Computed values

crystal & space group & observed & functional & remark & result \\
\hline
Sr2HfZrO6 & Pmm2 & - & MACE-MPA-0 (machine-learned potential) & without LO-TO splitting & highest optical phonon frequency at Γ 780 cm^-1 \\
rock-salt LiI & - & volume 27.00 Å³/atom (diffraction) & GGA-PBE & - & V/N 27.6 A^3/atom \\